{"compound": "ordered Sn0.25Ge0.5Si0.25O2", "space_group": "#12", "method": "SevenNet-0+D3(BJ) (machine-learned potential)", "mean atomic volume [A^3/atom]": 9.7}
{"compound": "Mg2Re2O7", "space_group": "#227", "method": "PBEsol", "remark": "doubtful", "largest atomic spin magnetic moment [Bohr magnetons]": 1.187}
{"compound": "Hf8C3N3", "space_group": "#12", "system": "biaxially strained by +2% in the (001) plane", "method": "LAK", "D(E) averaged from about 0.4 eV below to about 0.4 eV above E_F [states/eV per atom]": 0.399}
{"compound": "ordered Sn0.75Ge0.25O2", "space_group": "#71", "system": "+0.75% [010]/[100] shear strain", "method": "PBE", "average nearest-neighbor distance [Å]": 1.989, "minimum distance from O to its nearest neighbors [Å]": 1.936, "longest O–neighbour distance in the first coordination sphere [Å]": 2.103}
{"compound": "In2GeSiO7", "space_group": "#8", "method": "HSE06@PBE", "calculated energy gap [eV]": 3.96}
{"compound": "CdSn2SSe2", "space_group": "P3m1", "method": "PET-OMAD-S (machine-learned potential)", "elastic stiffness coefficient c44 [GPa]": 29.10, "Poisson's ratio from the Hill-averaged bulk and shear moduli": 0.342, "polycrystalline longitudinal sound velocity [km/s]": 3.755, "S-wave velocity of the polycrystalline material [km/s]": 1.839, "Debye temperature from elastic constants [K]": 213.1}
{"compound": "ordered In0.5Al0.5N", "space_group": "#8", "method": "r2SCAN", "minimum distance from Al to its nearest neighbors [Å]": 1.873, "longest Al–neighbour distance in the first coordination sphere [Å]": 1.991}
{"compound": "ZrSSe", "system": "sheet", "method": "HSE06", "calculated energy gap [eV]": 1.45}
{"compound": "marcasite FeS2", "space_group": "#58", "system": "ε_[001] = -0.8%, uniaxial", "method": "PET-OMat-S (machine-learned potential)", "strain energy [meV atom⁻¹]": 0.769, "σ (uniaxial, tension positive) [GPa]": -2.152}
{"compound": "GeSe", "space_group": "Cmcm", "system": "on the lattice of SnSe", "measured": "unstrained GeSe (Pnma): band gap = 1.2 eV (optical)", "method": "LDA", "remark": "doubtful", "calculated energy gap [eV]": 0.87}
{"compound": "GaB3N2P2", "space_group": "#25", "method": "MACE-MPA-0+D3(BJ) (machine-learned potential)", "formation energy per atom [eV per atom]": -0.05}
{"compound": "Ta2NbTiN4", "space_group": "#156", "system": "biaxially strained by +1% in the (0001) plane", "method": "PBEsol", "D(E) averaged from about 0.4 eV below to about 0.4 eV above E_F [states/eV per atom]": 0.318, "strain energy [meV atom⁻¹]": 4.716, "direction-averaged in-plane stress σ_ip (positive for tension) [GPa]": 7.188}
{"compound": "zeta-Nb2O5", "measured": "Nb2O5 (phase not stated): band gap = 3.4 eV (approximate)", "method": "PBE+D3(BJ)", "calculated energy gap [eV]": 2.63}
{"compound": "Cs2FI", "space_group": "R-3m", "system": "at 1.5 GPa", "method": "r2SCAN+D3(BJ)", "calculated energy gap [eV]": 4.26}
{"compound": "MoCoAl10", "space_group": "R-3", "system": "+0.8% biaxial strain in the (0001) plane", "method": "PBEsol", "D(E) averaged from about 0.4 eV below to about 0.4 eV above E_F [states/eV per atom]": 0.476, "strain energy [meV atom⁻¹]": 1.061, "direction-averaged in-plane stress σ_ip (positive for tension) [GPa]": 1.455}
{"compound": "SrHfO3", "space_group": "#127", "system": "-4.5% biaxial strain in (110), no Poisson relaxation", "method": "PBE", "strain energy [meV atom⁻¹]": 81.55, "direction-averaged in-plane stress σ_ip (positive for tension) [GPa]": -23.45}